Simulation summary

Within r2SCAN+rVV10, rorisite (CaClF) is found to have a calculated band gap of 6.24 eV.
Within DFT-HSE06, KNaZnO2 [C2/c, #15] is found to have a calculated band gap of 3.45 eV.
Within DFT-r2SCAN, Ta4N5 [I4/m, #87] is found to have a calculated band gap of 0.00 eV.
WTeSe [P-3m1] was studied in DFT-HSE06, where its calculated band gap equals 1.14 eV.
Cs3Sc2I9 [P63/mmc, #194] was studied in r2SCAN+rVV10, where its calculated band gap equals 2.27 eV.
Ac2Cu2In [P4/mbm, #127] was studied in DFT-r2SCAN, where its calculated band gap equals 0.00 eV.
Within DFT-r2SCAN, Ca6RuPt2 [P-62m, #189] is found to have a calculated band gap of 0.00 eV.
NbRhSb [Pnma] was studied in r2SCAN+rVV10, where its calculated band gap equals 0.00 eV.
Within DFT-HSE06, zabuyelite (Li2CO3) [C2/c, #15] is found to have a calculated band gap of 7.12 eV. When it is measured, the optical gap is 7.5 eV (roughly, between 7.1 and 7.6 eV by the onset's assumed shape, at 295 K, by reflection electron energy loss spectroscopy).
Within DFT-HSE06, BaCuSb [P63/mmc, #194] is found to have a calculated band gap of 0.15 eV.
Within DFT-HSE06, defect chalcopyrite ZnGa2S4 [I-4, #82] is found to have a calculated band gap of 3.60 eV.
Within DFT-r2SCAN, MgAl6C3O4 [R3, #146] is found to have a calculated band gap of 2.56 eV.
PbZn4Sn3O12 [R3c, #161] was studied in DFT-HSE06, where its calculated band gap equals 2.49 eV.
Cu3TeI [P213] was studied in DFT-HSE06, where its calculated band gap equals 1.46 eV.
Within DFT-HSE06, Li2Ce4N4S3 [I4/mmm, #139] is found to have a calculated band gap of 2.20 eV.
rock-salt CaO [Fm-3m, #225] was studied in DD-r2SCANH, where its calculated band gap equals 6.73 eV. Measurements on it find a band gap of 7.0 eV.
Within DFT-HSE06, Pr4O4Se3 [Amm2, #38] (remark: 4f levels left out) is found to have a calculated band gap of 2.34 eV. When it is measured, the optical gap is 1.9 eV (roughly, at an unstated temperature, by diffuse reflectance).
Within rev-vdW-DF2, Pb7ZnI16 [C2/m, #12] is found to have a calculated band gap of 2.26 eV.
K2InO [P-3m1, #164] was studied in optB86b-vdW, where its calculated band gap equals 0.00 eV.
Within DFT-HSE06, ordered Na0.5Li0.5TaO3 [R3, #146] is found to have a calculated band gap of 4.97 eV.
Within r2SCAN+rVV10, CaRuSi [P4/nmm, #129] is found to have a calculated band gap of 0.00 eV.
Sc2AlF9 [P-3m1, #164] was studied in DFT-HSE06, where its calculated band gap equals 8.98 eV.
Within r2SCAN+D4, GaTeBr [Pnnm, #58] is found to have a calculated band gap of 2.46 eV.
ordered Cs0.4Li0.6F [P321, #150] was studied in DFT-r2SCAN, where its calculated band gap equals 6.03 eV.